Calculated properties

| Crystal | Symmetry | Case | Functional | Remark | Result | experiment |
|---|---|---|---|---|---|---|
| molybdenum disulfide | - | two-dimensional structure | DFT-LDA | - | theoretical band gap 1.87 eV | - |
| Bi<sub>2</sub>FeAlO<sub>6</sub> | No. 123 | - | r²SCAN | - | DOS within ~0.2 eV of E<sub>F</sub> 0.541 states/eV per atom; degree of spin polarisation around E<sub>F</sub> -43.47 %; largest atomic spin magnetic moment 2.297 Bohr magnetons | - |
| K2PtC2 | P-3m1 | +1.5% biaxial strain in the (11-20) plane | PET-OMat-S (machine-learned potential) | - | atomic volume 25.1 Å³/atom | - |
| Ti<sub>4</sub>C<sub>3</sub>N | No. 221 | - | r²SCAN | - | atomic volume 10.0 Å³/atom | - |
| ordered In<sub>0.5</sub>Sc<sub>0.5</sub>N | No. 156 | uniaxial [1-100] strain of +1% | GW (G0W0 from LDA) | - | theoretical direct band gap 2.249 eV | - |
| SrCa3Si8 | C222 | -2.4% uniaxial strain along [010] | r²SCAN | - | DOS within ~0.4 eV of E<sub>F</sub> 0.270 states/eV per atom; σ<sub>uniaxial</sub> (tensile > 0) -3.645 GPa | - |
| strontium titanate | No. 99 | lattice parameters set to BaTiO<sub>3</sub> values | GGA-PBEsol | doubtful | optical anisotropy Δn (n<sub>e</sub> − n<sub>o</sub>) -0.164 | unstrained SrTiO3 (phase not stated): size of the birefringence 0.0024 (single crystal, fully 18O-substituted, approximate low-temperature maximum, under 1.40 kV/cm along [110], rotating analyzer) |
| molybdenum ditelluride | - | two-dimensional structure, both in-plane lattice constants changed by +0.5% | CHGNet 0.3.0 (machine-learned potential) | - | strain energy per atom 0.437 meV/atom; mean normal membrane stress (tension positive) 0.299 N/m | - |
| Pb<sub>2</sub>Cd<sub>2</sub>SnTe<sub>5</sub> | No. 160 | - | PET-OMAD-S (machine-learned potential) | - | formation energy -0.31 eV per atom | - |
| WAl<sub>3</sub>N<sub>2</sub> | No. 44 | - | GGA-PBEsol | doubtful: it includes the strain energy of another functional's geometry | formation energy -0.27 eV per atom | - |
| lithium iron phosphate | No. 43 | ferromagnetic | LAK | doubtful: it includes the strain energy of another functional's geometry | formation energy -2.27 eV per atom | LiFePO4 (triphylite, Pnma): formation enthalpy -1616 kJ/mol, or -2.393 eV/atom (298 K) |
| indium(III) telluride | No. 9 | - | vdW-DF-cx | - | atomic volume 36.3 Å³/atom | In2Te3 (F-43m): volume 35.18 Å³/atom (diffraction) |